First-principles data

| crystal | symmetry | case | functional | remark | result | expt. |
|---|---|---|---|---|---|---|
| WTiV2O8 | P2/m | at 8 GPa | DFT-PBE | - | largest V–ligand distance in the first coordination shell 2.003 angstrom; volume change -3.490 % | - |
| Ga3PAs2 | Cm | uniaxial strain ε = +2.4% along [001] | GLLB-SC | - | CBM effective mass 0.06 m₀ | - |
| RuNiCuAl | P4mm | -1% uniaxial strain along [001] | DFT-PBEsol | - | a 2.927 angstrom; c 5.610 angstrom; calculated density 8.646 g/cm^3; mean NN distance 2.473 angstrom; min. Ru–1NN distance 2.540 angstrom; largest Ru–ligand distance in the first coordination shell 2.927 angstrom | - |
| GeSi2N4 | Pm | -2% biaxial strain in the (001) plane | DFT-PBE | - | largest Ge–ligand distance in the first coordination shell 1.870 angstrom; out-of-plane strain ε⊥ for the (001) orientation 1.486 % | - |
| iron platinum boride (Fe3PtB4) | Pm | in the unit cell of Fe3CoB4 | DFT-PBEsol | - | mean NN distance 1.930 angstrom; mean bond length between the Pt site and its 7 nearest neighbours 2.184 angstrom | - |
| RbKSe3 | Cmc21 | - | DFT-r2SCAN | - | CBM effective mass 0.51 m₀ | - |
| rhombohedral NiNaO2 | - | - | SevenNet-l3i5 (machine-learned potential) | - | V/N 10.3 A^3/atom | NiNaO2 (C2/m): volume = 9.98 Å³/atom (diffraction) |
| Sn3HfS5Se3 | Pm | in the unit cell of TiSn3S5Se3 | DFT-r2SCAN | - | theoretical band gap Eg 0.00 eV | - |
| Ge2SeTe | - | sheet, -1% uniaxial strain in its plane, at right angles to a shortest lattice vector | GLLB-SC | doubtful | CBM effective mass 0.55 m₀ | - |
| Cd2SeTe | P3m1 | (0001)-plane biaxial strain: +1.5% | PET-OMat-S (machine-learned potential) | - | wavenumber of the lowest-lying optical phonon at the Brillouin zone centre (negative if imaginary) 33.01 cm⁻¹ | - |
| tungsten molybdenum telluride (W3MoTe8) | P-6m2 | - | rev-vdW-DF2 | - | calculated density 9.076 g/cm^3; mean NN distance 2.735 angstrom; a 3.535 angstrom; c 28.20 angstrom; mean bond length between the Te site and its 3 nearest neighbours 2.735 angstrom | - |
| Ta2NbN3 | P-6 | - | MACE-MPA-0 (machine-learned potential) | - | B0 362 GPa | - |
| B1 FeO | - | (001)-plane biaxial strain: -1% | DFT-PBE | - | density of electronic states g(E) within roughly 0.2 eV on either side of the Fermi level 0.642 states/eV per atom; ⟨vF⟩ 3.185 10⁵ m/s; spin polarisation near the Fermi level -90.78 %; largest atomic spin magnetic moment 3.575 μB | FeO (Fm-3m): ordered moment = 4.03 μB (for Fe, for the composition Fe₀.₉₉O, at 8 K, by neutron diffraction, on a powder) |
| PtIrGeSi | Pm | - | MACE-MPA-0 (machine-learned potential) | - | G_VRH 72.95 GPa; E_VRH 194.1 GPa; Poisson's ratio νH in the Hill approximation 0.330; longitudinal acoustic velocity (polycrystalline average) 4.700 km/s; aggregate shear-wave velocity VS 2.366 km/s; Debye temperature (elastic) 316.5 K | - |
| tungsten molybdenum selenide (WMoSe4) | P-3m1 | - | HSE06@PBE | - | theoretical band gap Eg 1.33 eV | Mo0.5W0.5Se2 (monolayer, P63/mmc): optical gap = 1.57 eV (monolayer, 300 K, photoluminescence) |
| hexagonal diamond Si | P6_3/mmc | (10-10)-plane biaxial strain: +0.5% | DFT-PBE | - | c 6.394 angstrom; calculated density 2.267 g/cm^3; mean NN distance 2.364 angstrom; min. Si–1NN distance 2.364 angstrom; largest Si–ligand distance in the first coordination shell 2.390 angstrom; out-of-plane strain ε⊥ for the (10-10) orientation -0.223 % | unstrained Si (Fd-3m): density = 2.34 g/cm³ (approximate); unstrained Si (δ-Si, α-La type, P63/mmc): a = 3.8, c = 6.28 Å (decompressed from β-Si) |
| hafnium vanadium oxide (HfV3O8) | Pmmm | - | DFT-PBEsol | - | density of electronic states g(E) within roughly 0.4 eV on either side of the Fermi level 0.546 states/eV per atom; spin polarisation near the Fermi level 93.27 % | - |
| rutile MnF2 | - | (001)-plane biaxial strain: +2.4% | HSE03 | not the ground state | net magnetization 1.67 Bohr magnetons per atom | - |
| Y2InN3 | P-3m1 | - | DFT-PBE | - | theoretical direct gap Eg,dir 2.007 eV | - |
| YScInN3 | Imm2 | - | DFT (LDA) | - | ΔEf -1.43 eV per atom | - |
| hafnium zirconium sulfide (Hf3Zr2S10) | - | 2D sheet, uniaxial strain εxx = +1.5%, x ∥ shortest lattice vector | RPBE | - | E_vac − E_CBM 5.09 eV | - |
| strontium boride (SrB6) | Pm-3m | - | DFT-r2SCAN | - | calculated density 3.439 g/cm^3; mean NN distance 1.902 angstrom; a 4.191 angstrom; mean bond length between the Sr site and its 24 nearest neighbours 3.084 angstrom | density = 3.42 g/cm³ (X-ray density), a = 4.193 Å |
| 1T-HfS2 | - | (0001)-plane biaxial strain: +0.8% | PET-MAD-S 1.6+D3(BJ) (machine-learned potential) | - | V/N 22.6 A^3/atom | - |
| cesium mercury bromide (CsHgBr3) | Pm-3m | uniaxial strain ε = -2% along [111] | DFT-HSE06 | - | theoretical band gap Eg 0.00 eV | unstrained CsHgBr3 (trigonal noncentrosymmetric, P32): band gap = 3.0 eV (powder, UV-vis diffuse reflectance) |
| strontium tin selenide (SrSnSe2) | Fd-3m | - | DFT-PBE | - | calculated density 5.040 g/cm^3; mean NN distance 3.097 angstrom; a 12.43 angstrom | - |
| titanium tin sulfide (TiSnS4) | Imma | uniaxial strain ε = -1% along [001] | DFT (LDA) | - | V/N 20.3 A^3/atom | - |
| Gd3Rh3Al8 | Immm | - | PBE+U | - | net magnetization 1.56 Bohr magnetons per atom | - |
| silver aluminum telluride (AgAlTe2) | P-3m1 | +3% biaxial strain in (0001), no Poisson relaxation | DFT-PBE | - | mean NN distance 2.951 angstrom; min. Al–1NN distance 2.900 angstrom; largest Al–ligand distance in the first coordination shell 2.900 angstrom | - |
| tantalum bismuth vanadium oxide (TaBiV2O10) | Pm | at a pressure of 2 GPa | DFT-PBE | - | V/N 13.8 A^3/atom | - |
| Ge5S2Se2Te | R-3m | - | PET-OMat-S (machine-learned potential) | - | V/N 22.5 A^3/atom | - |
| cadmium zinc chloride (Cd2ZnCl6) | C2/m | (010)-plane biaxial strain: +0.8% | PET-MAD-S 1.6+D3(BJ) (machine-learned potential) | - | V/N 23.7 A^3/atom | - |
| Ga6InN2Sb5 | R3m | - | DFT-PBEsol | - | V/N 24.2 A^3/atom | - |